Formula & Space group & System & Method & Result & experimental value \\
\hline
AlHfLaO6Pb & F-43m & - & DFT (r2SCAN) & D_calc 8.711 g cm⁻³; mean NN distance 2.093 Å; unit cell dimension a 7.904 Å; mean distance between the hafnium site and the 6 closest atoms 2.054 Å & - \\
magnesium hydride & Pnma & - & DFT (r2SCAN) & D_calc 1.788 g cm⁻³; mean NN distance 1.983 Å; unit cell dimension a 5.239 Å; unit-cell edge length b 3.119 Å; unit-cell edge length c 5.985 Å; shortest distance between magnesium and a neighbouring atom 1.974 Å & MgH2 (tetragonal, P42/mnm): density 1.45 g/cm³ (298 K) \\
O6Si2Zr & C222 & - & DFT-PBEsol & D_calc 2.622 g cm⁻³; mean NN distance 1.658 Å; unit cell dimension a 5.184 Å; unit-cell edge length b 9.908 Å; unit-cell edge length c 6.004 Å; mean distance between the zirconium site and the 4 closest atoms 1.946 Å & - \\
columbite titanium dioxide & - & - & DFT-PBE & D_calc 4.221 g cm⁻³; mean NN distance 1.875 Å; unit cell dimension a 4.579 Å; unit-cell edge length b 5.574 Å; unit-cell edge length c 4.923 Å; mean distance between the titanium site and the 7 closest atoms 2.156 Å & density 4350 kg/m³ (α-PbO2 type, theoretical density from unit cell), a = 4.531, b = 5.501, c = 4.906 Å (powder, on the paper's own axes) \\
LiBaCl3 & Pm-3m & - & DFT-PBEsol & D_calc 3.787 g cm⁻³; mean NN distance 2.593 Å; unit cell dimension a 4.790 Å; mean distance between the chlorine site and the 2 closest atoms 2.395 Å & - \\
O6Sn5Zn & P4mm & - & r²SCAN+D3(BJ) & D_calc 6.101 g cm⁻³; mean NN distance 2.161 Å; unit cell dimension a 3.819 Å; unit-cell edge length c 14.09 Å; mean distance between the zinc site and the 4 closest atoms 1.982 Å & - \\
Ta6GaPb & Pm-3 & - & DFT-PBE & D_calc 15.29 g cm⁻³; mean NN distance 2.692 Å; unit cell dimension a 5.290 Å; Ta-site bond distance averaged over the first neighbor shell 2.603 Å & - \\
rubidium tetrafluoroaluminate & P4/mmm & - & DFT (r2SCAN) & D_calc 3.743 g cm⁻³; mean NN distance 1.979 Å; unit cell dimension a 3.652 Å; unit-cell edge length c 6.269 Å; shortest distance between aluminum and a neighbouring atom 1.766 Å & a = 3.615 Å (KAlF4 type) \\
MoNi & P4/mmm & - & DFT-PBEsol & D_calc 10.09 g cm⁻³; mean NN distance 2.606 Å; unit cell dimension a 2.606 Å; unit-cell edge length c 3.750 Å; mean distance between the molybdenum site and the 12 closest atoms 2.621 Å & - \\
LiWO3 & R-3c & - & DFT-PBEsol & D_calc 7.617 g cm⁻³; mean NN distance 1.965 Å; unit cell dimension a 5.166 Å; unit-cell edge length c 13.51 Å; mean distance between the tungsten site and the 6 closest atoms 1.944 Å & - \\
A15 AlMo3 & - & -2.4% (001) biaxial strain & DFT (r2SCAN) & D_calc 8.924 g cm⁻³; mean NN distance 2.508 Å; minimum first-shell coordination distance d_min of Al 2.702 Å; longest center-to-vertex distance in the Al coordination polyhedron 2.784 Å; strain perpendicular to the (001) plane 1.395 % & unstrained AlMo3 (Pm-3n): density 8.2 g/cm³ \\
Re4S5Te3 & Pm & - & PBE+D3(BJ) & D_calc 8.996 g cm⁻³; mean NN distance 2.460 Å; unit cell dimension a 5.890 Å; unit-cell edge length b 3.131 Å; unit-cell edge length c 12.90 Å; lattice angle β of the conventional cell 92.46 ° & - \\
calcite-type GaBO3 & R-3c & - & DFT (r2SCAN) & D_calc 4.955 g cm⁻³; mean NN distance 1.502 Å; unit cell dimension a 4.582 Å; unit-cell edge length c 14.21 Å; mean distance between the gallium site and the 6 closest atoms 1.996 Å & a = 4.566, c = 14.176 Å (100 K, diffraction) \\
Ni3Sb & Pm-3m & - & DFT-PBE & D_calc 9.488 g cm⁻³; mean NN distance 2.641 Å; unit cell dimension a 3.736 Å; mean distance between the antimony site and the 12 closest atoms 2.641 Å & - \\
ordered Mg0.25Cd0.25Zn0.5O & P1 & - & DFT-PBEsol & D_calc 5.108 g cm⁻³; mean NN distance 1.980 Å; unit cell dimension a 6.583 Å; unit-cell edge length b 6.605 Å; unit-cell edge length c 6.605 Å & - \\
Cd3HgTe6Zn2 & P3m1 & - & DFT-PBE & D_calc 5.811 g cm⁻³; mean NN distance 2.778 Å; unit cell dimension a 4.572 Å; unit-cell edge length c 22.64 Å; mean distance between the tellurium site and the 4 closest atoms 2.812 Å & - \\
Ba2MoO6Zn & Fm-3m & - & DFT-PBE & D_calc 6.446 g cm⁻³; mean NN distance 2.152 Å; unit cell dimension a 8.184 Å; mean distance between the zinc site and the 6 closest atoms 2.153 Å & a = 8.103 Å \\
Ni5Te8 & C2/m & - & DFT-PBE & D_calc 7.678 g cm⁻³; mean NN distance 2.605 Å; unit cell dimension a 10.70 Å; unit-cell edge length b 7.807 Å; unit-cell edge length c 8.652 Å; lattice angle β of the conventional cell 128.1 ° & - \\
TaW & Cmmm & - & DFT-PBE & D_calc 17.77 g cm⁻³; mean NN distance 2.793 Å; unit cell dimension a 3.242 Å; unit-cell edge length b 4.622 Å; unit-cell edge length c 4.550 Å; mean distance between the tantalum site and the 8 closest atoms 2.808 Å & - \\
B6N5As & Amm2 & - & r²SCAN+D3(BJ) & D_calc 2.866 g cm⁻³; mean NN distance 1.488 Å; unit cell dimension a 6.646 Å; unit-cell edge length b 2.615 Å; unit-cell edge length c 13.99 Å; mean distance between the arsenic site and the 3 closest atoms 1.792 Å & - \\
C2NP & P2221 & - & DFT-PBEsol & D_calc 3.811 g cm⁻³; mean NN distance 1.624 Å; unit cell dimension a 3.757 Å; unit-cell edge length b 4.611 Å; unit-cell edge length c 3.472 Å; mean distance between the phosphorus site and the 4 closest atoms 1.941 Å & - \\
O6Se2Sn & Pa-3 & uniaxially strained by +1.5% along [001] & DFT (r2SCAN) & D_calc 4.418 g cm⁻³; mean NN distance 1.750 Å; minimum first-shell coordination distance d_min of O 1.712 Å; longest center-to-vertex distance in the O coordination polyhedron 1.714 Å; average transverse strain -0.517 % & unstrained O6Se2Sn (α, cubic, Pa-3): density 4.534 g/cm³ (single crystal, calculated from X-ray cell) \\
TaSn2S3Se3 & P3m1 & - & PBE+D3(BJ) & D_calc 6.159 g cm⁻³; mean NN distance 2.602 Å; unit cell dimension a 3.626 Å; unit-cell edge length c 17.79 Å; mean distance between the tantalum site and the 6 closest atoms 2.628 Å & - \\
HfP & Fm-3m & - & DFT-PBE & D_calc 9.645 g cm⁻³; mean NN distance 2.622 Å; unit cell dimension a 5.244 Å; mean distance between the phosphorus site and the 6 closest atoms 2.622 Å & HfP (P63/mmc): density 9.78 g/cm³ (X-ray) \\